Simulation summary

rhombohedral YScIn2N4 (R-3m, #166) | MACE-MPA-0 (machine-learned potential) | shear modulus (Hill average): 75.56 GPa | Young's modulus (Hill average): 191.2 GPa | elastic constant C11: 284.7 GPa | elastic constant C12: 94.79 GPa | elastic constant C13: 67.79 GPa | elastic constant C33: 209.5 GPa
rhombohedral KYF4 (R-3m, #166) | SevenNet-l3i5 (machine-learned potential) | shear modulus (Hill average): 26.91 GPa | Young's modulus (Hill average): 68.20 GPa | elastic constant C11: 97.54 GPa | elastic constant C12: 43.10 GPa | elastic constant C13: 24.49 GPa | elastic constant C33: 71.16 GPa
FeCoPt2 (Cmmm) | EAM (force field) | shear modulus (Hill average): 61.41 GPa | Young's modulus (Hill average): 168.8 GPa | Poisson's ratio (Hill average): 0.374
hexagonal Co3Cu (P-6m2, #187) | PET-OMat-S (machine-learned potential) | shear modulus (Hill average): 76.20 GPa | Young's modulus (Hill average): 199.2 GPa | elastic constant C11: 294.5 GPa | elastic constant C12: 138.8 GPa | elastic constant C13: 91.95 GPa | elastic constant C33: 313.1 GPa
cubic Al4As3P (P-43m, #215) | LDA | shear modulus (Hill average): 42.96 GPa | Young's modulus (Hill average): 108.9 GPa | highest zone-centre vibration of the computed cell: 406.0 cm⁻¹ | energy of mixing from AlAs and AlP in the F-43m structure: 4.043 meV/atom | Poisson's ratio (Hill average): 0.268 | Vickers hardness (empirical estimate): 6.487 GPa
trigonal SnPb2Si3Ge6 (P31m, #157) | PBEsol | shear modulus (Hill average): 31.12 GPa | Young's modulus (Hill average): 79.11 GPa | elastic constant C11: 98.68 GPa | elastic constant C12: 43.51 GPa | elastic constant C13: 26.37 GPa | elastic constant C33: 129.4 GPa
In2Ga2AlAs2P3 (Cm) | SevenNet-l3i5 (machine-learned potential) | shear modulus (Hill average): 34.47 GPa | Young's modulus (Hill average): 86.97 GPa | highest zone-centre vibration of the computed cell: 397.6 cm⁻¹ | energy of mixing from In2Ga2AlP5 and In2Ga2AlAs5 in the Cm structure: -2.092 meV/atom
rhombohedral InGaSe2 (R3m, #160) | PET-OMAD-S+D3(BJ) (machine-learned potential) | shear modulus (Hill average): 19.96 GPa | Young's modulus (Hill average): 50.48 GPa | elastic constant C11: 79.86 GPa | elastic constant C12: 28.31 GPa | elastic constant C13: 16.25 GPa | elastic constant C33: 51.24 GPa
monoclinic Co2Cu (P2/m, #10) | MEAM (force field) | shear modulus (Hill average): 79.01 GPa | Young's modulus (Hill average): 207.7 GPa | Poisson's ratio (Hill average): 0.314 | longitudinal speed of sound in a polycrystal: 5.775 km/s | transverse speed of sound in a polycrystal: 3.005 km/s | elastic Debye temperature: 443.8 K
Sn3Si3Ge10 (Imm2) | PET-OMat-S (machine-learned potential) | shear modulus (Hill average): 37.02 GPa | Young's modulus (Hill average): 90.35 GPa | highest zone-centre vibration of the computed cell: 370.4 cm⁻¹ | energy of mixing from Sn3Ge5 and Si3Ge5 in the Amm2 structure: 14.85 meV/atom
hexagonal NdMn6SiGe5 (P-6m2, #187) | MACE-MPA-0 (machine-learned potential) | shear modulus (Hill average): 78.75 GPa | Young's modulus (Hill average): 190.8 GPa | highest zone-centre vibration of the computed cell: 307.0 cm⁻¹ | energy of mixing from NdMn6Ge6 and NdMn6Si6 in the P6/mmm structure: -7.277 meV/atom | Poisson's ratio (Hill average): 0.211 | longitudinal speed of sound in a polycrystal: 5.362 km/s
trigonal CdHgZnS3 (P3m1, #156) | PET-OMat-S (machine-learned potential) | shear modulus (Hill average): 20.65 GPa | Young's modulus (Hill average): 55.06 GPa | elastic constant C11: 80.14 GPa | elastic constant C12: 42.24 GPa | elastic constant C13: 37.17 GPa | elastic constant C33: 104.0 GPa
HfZrCl8 (P2) | PBE+D3(BJ) | shear modulus (Hill average): 6.49 GPa | Young's modulus (Hill average): 16.40 GPa | highest zone-centre vibration of the computed cell: 392.5 cm⁻¹ | energy of mixing from HfCl4 and ZrCl4 in the P2/c structure: -0.098 meV/atom | Poisson's ratio (Hill average): 0.264
orthorhombic In2VPO8 (Amm2, #38) | PBEsol | shear modulus (Hill average): 45.67 GPa | Young's modulus (Hill average): 115.9 GPa | highest zone-centre vibration of the computed cell: 1076 cm⁻¹ | energy of mixing from InVO4 and InPO4 in the Cmcm structure: 15.06 meV/atom | Poisson's ratio (Hill average): 0.269 | longitudinal speed of sound in a polycrystal: 5.529 km/s
orthorhombic Ni2Cu3 (Immm, #71) | EAM (force field) | shear modulus (Hill average): 61.03 GPa | Young's modulus (Hill average): 161.7 GPa
orthorhombic HfTa2Ge6 (C222, #21) | SevenNet-l3i5 (machine-learned potential) | shear modulus (Hill average): 72.24 GPa | Young's modulus (Hill average): 183.0 GPa | Poisson's ratio (Hill average): 0.267 | longitudinal speed of sound in a polycrystal: 4.615 km/s | transverse speed of sound in a polycrystal: 2.603 km/s | elastic Debye temperature: 336.0 K
monoclinic In3Ga3SbAs5 (Cm, #8) | PET-MAD-S 1.6 (machine-learned potential) | shear modulus (Hill average): 29.97 GPa | Young's modulus (Hill average): 76.17 GPa | highest zone-centre vibration of the computed cell: 240.2 cm⁻¹ | energy of mixing from InGaSb2 and InGaAs2 in the R3m structure: -5.838 meV/atom | Poisson's ratio (Hill average): 0.271 | Vickers hardness (empirical estimate): 4.526 GPa
trigonal Mo2WO9 (P-3m1, #164) | PET-OMAD-S (machine-learned potential) | shear modulus (Hill average): 117.6 GPa | Young's modulus (Hill average): 299.7 GPa | highest zone-centre vibration of the computed cell: 995.5 cm⁻¹ | Poisson's ratio (Hill average): 0.274 | longitudinal speed of sound in a polycrystal: 8.480 km/s | transverse speed of sound in a polycrystal: 4.729 km/s
YNbO4 (P2/c) | MACE-MPA-0+D3(BJ) (machine-learned potential) | shear modulus (Hill average): 62.78 GPa | Young's modulus (Hill average): 165.4 GPa | Poisson's ratio (Hill average): 0.318 | longitudinal speed of sound in a polycrystal: 6.560 km/s | transverse speed of sound in a polycrystal: 3.392 km/s | elastic Debye temperature: 487.6 K
HfWN2 (P-6m2) | PET-OMAD-S (machine-learned potential) | shear modulus (Hill average): 187.4 GPa | Young's modulus (Hill average): 463.1 GPa | elastic constant C11: 559.4 GPa | elastic constant C12: 134.0 GPa | elastic constant C13: 165.0 GPa | elastic constant C33: 580.1 GPa
orthorhombic Na4Mg2Se3S (Fmm2, #42) | MACE-MPA-0 (machine-learned potential) | shear modulus (Hill average): 11.80 GPa | Young's modulus (Hill average): 30.66 GPa | highest zone-centre vibration of the computed cell: 277.5 cm⁻¹ | energy of mixing from Na2MgSe2 and Na2MgS2 in the P-4m2 structure: 1.845 meV/atom | Poisson's ratio (Hill average): 0.300 | longitudinal speed of sound in a polycrystal: 4.129 km/s
cubic YCu (Pm-3m, #221) | PET-OMAD-S (machine-learned potential) | shear modulus (Hill average): 33.67 GPa | Young's modulus (Hill average): 87.45 GPa | elastic constant C11: 111.9 GPa | elastic constant C12: 52.63 GPa | elastic constant C44: 36.68 GPa | Poisson's ratio (Hill average): 0.299; vs expt.: C11 113.4 GPa (300 K, experiment quoted from Morris et al. 2004), C12 47.7 GPa, C44 32.3 GPa (300 K, experiment quoted from Morris et al. 2004), Poisson's ratio 0.3 (from measured elastic constants)
YSc3Pt4Bi4 (P-43m) | r²SCAN | shear modulus (Hill average): 47.40 GPa | Young's modulus (Hill average): 123.8 GPa | highest zone-centre vibration of the computed cell: 218.5 cm⁻¹ | energy of mixing from YPtBi and ScPtBi in the F-43m structure: 8.147 meV/atom | Poisson's ratio (Hill average): 0.305 | longitudinal speed of sound in a polycrystal: 3.940 km/s
Hf6ZrN7 (C2/m) | SevenNet-l3i5 (machine-learned potential) | shear modulus (Hill average): 119.6 GPa | Young's modulus (Hill average): 311.0 GPa | Poisson's ratio (Hill average): 0.300
InGaNAs (R3m) | PET-MAD-S 1.6 (machine-learned potential) | shear modulus (Hill average): 44.41 GPa | Young's modulus (Hill average): 114.3 GPa | elastic constant C11: 160.0 GPa | elastic constant C12: 53.70 GPa | elastic constant C13: 48.18 GPa | elastic constant C33: 186.0 GPa
triclinic Cd5Hg3SSeTe6 (P1, #1) | MACE-MPA-0+D3(BJ) (machine-learned potential) | shear modulus (Hill average): 12.24 GPa | Young's modulus (Hill average): 33.41 GPa | highest zone-centre vibration of the computed cell: 248.7 cm⁻¹ | energy of mixing from Cd8SSeTe6 and Hg8SSeTe6 in the Pmm2 structure: -3.008 meV/atom | Poisson's ratio (Hill average): 0.364 | longitudinal speed of sound in a polycrystal: 2.989 km/s
monoclinic KRb3Ta4O12 (Cm, #8) | SevenNet-l3i5 (machine-learned potential) | shear modulus (Hill average): 26.09 GPa | Young's modulus (Hill average): 68.76 GPa | highest zone-centre vibration of the computed cell: 848.2 cm⁻¹ | energy of mixing from RbTaO3 and KTaO3 in the C2/m structure: -0.182 meV/atom | Poisson's ratio (Hill average): 0.318 | longitudinal speed of sound in a polycrystal: 4.071 km/s
monoclinic SnGe2Si2 (Cm, #8) | MACE-MPA-0 (machine-learned potential) | shear modulus (Hill average): 31.86 GPa | Young's modulus (Hill average): 82.45 GPa | Poisson's ratio (Hill average): 0.294 | Vickers hardness (empirical estimate): 4.811 GPa | longitudinal speed of sound in a polycrystal: 4.965 km/s | transverse speed of sound in a polycrystal: 2.683 km/s
monoclinic LuScSi2O7 (C2, #5) | SevenNet-l3i5 (machine-learned potential) | shear modulus (Hill average): 67.54 GPa | Young's modulus (Hill average): 176.6 GPa | highest zone-centre vibration of the computed cell: 1065 cm⁻¹ | energy of mixing from Sc2Si2O7 and Lu2Si2O7 in the C2/m structure: 0.757 meV/atom | Poisson's ratio (Hill average): 0.308 | longitudinal speed of sound in a polycrystal: 7.122 km/s
orthorhombic Al3InSb2As2 (Cmm2, #35) | MACE-MPA-0 (machine-learned potential) | shear modulus (Hill average): 25.53 GPa | Young's modulus (Hill average): 66.42 GPa | highest zone-centre vibration of the computed cell: 304.9 cm⁻¹ | energy of mixing from Al3InSb4 and Al3InAs4 in the P-43m structure: 29.18 meV/atom
In3AlGa2N6 (P31m) | GFN1-xTB (tight binding) | shear modulus (Hill average): 36.51 GPa | Young's modulus (Hill average): 95.88 GPa | highest zone-centre vibration of the computed cell: 493.9 cm⁻¹ | Poisson's ratio (Hill average): 0.313 | Vickers hardness (empirical estimate): 5.513 GPa | longitudinal speed of sound in a polycrystal: 4.930 km/s
tetragonal Pb2TeS (P4/mmm, #123) | LDA (remark: doubtful) | shear modulus (Hill average): 32.47 GPa | Young's modulus (Hill average): 81.66 GPa | Poisson's ratio (Hill average): 0.258 | longitudinal speed of sound in a polycrystal: 3.447 km/s | transverse speed of sound in a polycrystal: 1.970 km/s | elastic Debye temperature: 213.4 K